Calculated properties

Crystal & Space group & System & observed & Functional & Remark & Result \\
\hline
B2 CoFe & Pm-3m & - & volume 11.66 Å³/atom (diffraction) & mBEEF & - & volume 11.4 Å³ per atom \\
AlGaNP & Pmn2$_{1}$ & - & - & LDA & doubtful: it includes the strain energy of another functional's geometry & E$_{form}$ -0.55 eV atom⁻¹ \\
SOI2 & P21/c & at 1 GPa & - & HSE06+D3(BJ) & - & theoretical band-gap energy 1.90 eV \\
AlInCu$_{2}$S$_{2}$TeSe & P1 & - & - & PET-MAD-S 1.6 (machine-learned potential) & - & E$_{form}$ -0.65 eV atom⁻¹ \\
Ag$_{2}$MgBaAs$_{2}$O$_{8}$ & P-3 & - & - & TM & doubtful & harmonic mean of the directional hole effective masses 1.867 m₀ \\
MoKCsOF$_{5}$ & Imm2 & +1% (010) biaxial strain & - & HSE06 & - & volume 21.0 Å³ per atom \\
C$_{28}$H$_{24}$N$_{2}$O$_{4}$Te$_{4}$ & P-1 & - & - & HSE06+D3 & - & electron effective mass 0.85 m₀ \\
BaAg2C2O6 & P-3 & on the lattice of PbAg2C2O6 & - & LDA & - & theoretical band-gap energy 2.31 eV \\
AlZn$_{7}$Eu$_{2}$ & P-4m2 & - & - & SevenNet-0 (machine-learned potential) & - & c$_{44}$ 17.33 GPa; polycrystalline Poisson's ratio ν (Hill average) 0.393; longitudinal sound velocity v$_{l}$ (polycrystalline) 3.188 km s⁻¹; polycrystalline shear wave velocity 1.338 km s⁻¹; θ$_{D}$ from elastic constants 166.9 K \\
Ga$_{3}$Co$_{2}$Fe & P4/mmm & - & - & PBEsol & - & average DOS within approximately ±0.2 eV of the Fermi level 0.636 states/eV per atom; spin polarization near the Fermi level -29.37 %; maximum site-projected spin moment 0.274 μ_B \\
Co$_{4}$V$_{3}$TaSi$_{4}$ & Pm & - & - & r2SCAN & - & ⟨d$_{NN}$⟩ (Ta site, 11-fold coordination) 2.681 angstrom \\
Mg2HfZrRh2Ga2 & P-4m2 & - & - & HSE06 & doubtful: it includes the strain energy of another functional's geometry & E$_{form}$ -0.59 eV atom⁻¹ \\
Ge$_{2}$CdBr$_{6}$ & P-31m & - & - & HSEsol & - & theoretical direct band gap 3.239 eV \\
Nb2Rh2In & I4/mmm & - & - & LDA & - & theoretical band-gap energy 0.00 eV \\
Ti2Co4GaAl & P4/mmm & - & - & SCAN & doubtful: it includes the strain energy of another functional's geometry & E$_{form}$ -0.55 eV atom⁻¹ \\
GaPtW$_{4}$S$_{8}$ & F-43m & - & - & HSE06 & - & theoretical band-gap energy 0.00 eV \\
PdNiSrSi & P-6m2 & - & - & RPA@r2SCAN & - & E$_{form}$ -0.55 eV atom⁻¹ \\
palmierite-type V$_{2}$Ba$_{3}$O$_{8}$ & - & uniaxial [1-100] strain of +1% & unstrained V2Ba3O8 (R-3m): volume 15.79 Å³/atom (diffraction) & LAK & - & volume 16.4 Å³ per atom \\
triclinic tetrathiafulvalene (C$_{6}$H$_{4}$S$_{4}$) & - & - & - & r2SCAN+D3(BJ) & - & longest C bond length in the first coordination shell 1.352 angstrom \\
Cr$_{2}$Cu$_{2}$Sr$_{2}$TeS$_{5}$ & Pm & - & - & HSEsol & doubtful & harmonic mean of the directional hole effective masses 1.028 m₀ \\
Pb & Im-3m & +1% uniaxial strain along [001] & unstrained Pb (phase not stated): band gap 0 eV (a metal, no gap) & PBEsol & - & theoretical band-gap energy 0.00 eV \\
PtFe$_{2}$Mn$_{3}$ & P3m1 & - & - & PBEsol & not the ground state; doubtful & B$_{0}$ 224 GPa \\
Fe$_{2}$BaSb$_{4}$O$_{14}$ & C2/c & - & - & r2SCAN & - & net spin moment 0.38 Bohr magnetons per atom \\
In3Ga2PAs4 & Cm & - & - & SCAN+rVV10 & - & electron effective mass 0.02 m₀ \\
B3 MgSe & - & +1.5% (001) biaxial strain & unstrained MgSe (zincblende, F-43m): band gap 4.0 eV & mTASK & - & theoretical direct band gap 5.625 eV \\
PtSbSe & Pmn2$_{1}$ & - & - & r2SCAN & - & B$_{0}$ 108 GPa \\
Ga$_{2}$Cu$_{3}$Pt$_{2}$ & R3m & - & - & PET-OMat-S (machine-learned potential) & - & volume 14.2 Å³ per atom \\
PbPdCl$_{6}$ & R-3m & - & - & LDA & doubtful: it relaxed to a cell whose proportions differ from the given one's by over 8% & lowest ω$_{opt}$(Γ) (< 0 if imaginary) -82.24 cm^-1 \\
C$_{12}$H$_{6}$S$_{6}$ & C2/c & - & - & r2SCAN+D3(BJ) & - & volume 13.7 Å³ per atom \\
ZrAl$_{2}$CaO$_{6}$ & R32 & - & - & WC & doubtful: it includes the strain energy of another functional's geometry & E$_{form}$ -3.26 eV atom⁻¹ \\
C$_{2}$N$_{2}$S$_{2}$Se & Pnma & at p = 1.5 GPa & - & r2SCAN+D3(BJ) & - & longest N bond length in the first coordination shell 1.163 angstrom; change in cell volume -8.393 % \\
HfCaCl$_{6}$ & R-3 & - & - & SCAN+rVV10 & - & E$_{form}$ -2.38 eV atom⁻¹ \\